Simulation summary

Within r2SCAN meta-GGA, La2Fe2Al2C (C2/m, No. 12) (+1.6% biaxial strain parallel to (001), zero out-of-plane strain) (remark: without LO-TO splitting) is found to have a top optical phonon of 832 cm⁻¹.
Within r2SCAN meta-GGA, RbCaH3 (Pm-3m, No. 221) is found to have a volume of 18 Å³ per atom. Measurements on RbCaH3 (Pm-3m) find a volume of 18.80 Å³/atom (diffraction).
Within MACE-MPA-0 (machine-learned potential), Ba3OSe2 (P-3m1, No. 164) is found to have an elastic constant C44 of 25.31 GPa, a Poisson's ratio (Hill average) of 0.328, a longitudinal speed of sound in a polycrystal of 3.412 km/s, a transverse speed of sound in a polycrystal of 1.726 km/s and an elastic Debye temperature of 182.3 K.
Y3PdZn2 (P-3m1, No. 164) was studied in r2SCAN meta-GGA, where its lowest optical phonon at the zone centre (negative if imaginary) equals 57.92 cm⁻¹.
Within HSE06 hybrid DFT, Cu3Au-type MnPt3 (+1% isotropic strain within the (111) plane) is found to have a calculated band gap of 0.0 eV.
Within optPBE-vdW, In4GaAsSb4 (Imm2, No. 44) (-2.4% isotropic strain within the (001) plane) is found to have an energy relative to the unstrained cell of 7.397 meV/atom and a mean in-plane stress, positive in tension of -1.454 GPa.
Within HISS, CuNiGe3O8 (Cm, No. 8) is found to have a largest spin moment on one atom of 1.761 μB.
MoWOF8 (Cm, No. 8) was studied in r2SCAN+rVV10, where its density equals 4.540 g/cm³, its mean distance to the nearest neighbour equals 1.855 Å, its lattice constant b equals 8.709 Å, its lattice constant c equals 6.544 Å, its mean distance from W to its 6 nearest neighbours equals 1.879 Å and its mean distance from Mo to its 6 nearest neighbours equals 1.970 Å.
γ′-Ni3Al (Pm-3m) (+1% uniaxial strain along [001]) was studied in revTPSS, where its density of states within about 0.2 eV of the Fermi level equals 0.718 states/eV per atom, its mean Fermi velocity equals 2.699 10⁵ m/s, its spin polarisation near the Fermi level equals -55.92 % and its largest spin moment on one atom equals 0.293 μB. In the lab, unstrained Ni3Al (cubic Cu3Au type (L1_2), Pm-3m) shows an ordered moment of 0.075 μB (for Ni, magnetisation).
YVS4 (P-1, No. 2) was studied in rVV10, where its hole mass (harmonic mean over directions) equals 1.452 m_e, its shear modulus (Hill average) equals 10.99 GPa, its Young's modulus (Hill average) equals 28.41 GPa and its Poisson's ratio (Hill average) equals 0.293.
Within DFT-LDA, Ti2ZrS4Se2 (P3m1) (-1% biaxial strain in the (0001) plane) is found to have a volume of 19 Å³ per atom.
LiNbO3-type MgTiO3 (R3c) (+2% biaxial strain in the (10-10) plane) was studied in DFT (PBEsol), where its energy relative to the unstrained cell equals 7.297 meV/atom and its mean in-plane stress, positive in tension equals 5.577 GPa.
Within mBEEF, TaTiCN (Pmn21, No. 31) is found to have a density of states within about 0.2 eV of the Fermi level of 0.258 states/eV per atom.
Within HSE06 hybrid DFT, Zn4InGaO7 (P63/mmc, No. 194) (-2.4% isotropic strain within the (0001) plane) is found to have a calculated band gap of 2.8 eV. In experiments on Zn4InGaO7 (amorphous), the optical gap is 2.85 eV (298 K, nominal target composition, film Zn content differs, Tauc plot).
CoAsO4 (C2/m) was studied in HSE06+D3(BJ), where its lowest optical phonon at the zone centre (negative if imaginary) equals 253.0 cm⁻¹.
Within DFT (PBEsol), InAsS4 (I-4, No. 82) (remark: without LO-TO splitting) is found to have a top optical phonon of 401 cm⁻¹.
Au2PdSn (I-4m2) was studied in DFT (PBEsol) (remark: without LO-TO splitting), where its top optical phonon equals 146 cm⁻¹.
Within DFT (PBEsol), TaNb2C3 (P-6m2, No. 187) (at the lattice parameters of TaMo2C3) is found to have a resistivity from phonons at 300 K (in the basal plane) of 36.63 μΩ cm, a resistivity from phonons at 300 K (along c) of 54.23 μΩ cm, an electron-phonon coupling constant λ of 1.232 and an electrons' mean free path at 300 K of 2.004 nm.
Within BEEF-vdW, Ga2As2STe5 (R3m, No. 160) is found to have a density of states within about 0.2 eV of the Fermi level of 0.262 states/eV per atom.
body-centered cubic K (+1% isotropic strain within the (001) plane) was studied in optPBE-vdW, where its resistivity times mean free path, ρλ (in the basal plane) equals 21.88 10⁻¹⁶ Ω m², its resistivity times mean free path, ρλ (along c) equals 21.91 10⁻¹⁶ Ω m², its energy relative to the unstrained cell equals 0.164 meV/atom and its mean in-plane stress, positive in tension equals 0.034 GPa.
Within DFT (PBEsol), Ba5SSe4 (Immm, No. 71) (remark: without LO-TO splitting) is found to have a top optical phonon of 191 cm⁻¹.
Within vdW-DF-cx, Fr2Li2Hg2Te3Se (C2, No. 5) is found to have a mean electron mass of 0.10 electron masses.
tellurobismuthite (Bi2Te3) (-3% [11-20] uniaxial strain) was studied in rVV10, where its lowest optical phonon at the zone centre (negative if imaginary) equals 37.84 cm⁻¹.
Within r2SCAN meta-GGA, FrCs2I3Br6 (C2/m, No. 12) (at the lattice parameters of FrCs2I3Cl6) is found to have a lowest optical phonon at the zone centre (negative if imaginary) of 29.40 cm⁻¹, a mean electronic relative permittivity of 3.940 and a long-wavelength refractive index (mean over directions) of 1.985.
Within r2SCAN meta-GGA, MgZnS2 (R3m, No. 160) is found to have an energy of formation of -1.3 eV per atom.
Within HSE06 hybrid DFT, CsTl2TaO4 (Cm, No. 8) is found to have a calculated smallest direct gap of 4.426 eV.
Within r2SCAN meta-GGA, WC-type ZrSe (P-6m2) is found to have an energy of formation of -1.6 eV per atom.
Within DFT (PBEsol), Cu2TaNbO6 (C2/m) is found to have an energy of formation of -2.0 eV per atom.
Cd3SnS2Se2 (Cmmm, No. 65) was studied in rev-vdW-DF2, where its calculated band gap equals 0.0 eV.
Within MACE-MPA-0 (machine-learned potential), NbAu3 (P4/nmm, No. 129) (at the lattice parameters of VAu3) (remark: doubtful: it relaxed to a cell whose proportions differ from the given one's by over 8%; without LO-TO splitting) is found to have a top optical phonon of 189 cm⁻¹.
Within HSE06 hybrid DFT, FrRb2Ag3Sb2 (R-3m, No. 166) is found to have a lattice constant a of 6.570 Å, a lattice constant c of 23.25 Å, a density of 5.507 g/cm³ and a mean distance to the nearest neighbour of 3.168 Å.
Nb3CN2 (Amm2, No. 38) was studied in optB88-vdW, where its density of states within about 0.2 eV of the Fermi level equals 0.263 states/eV per atom.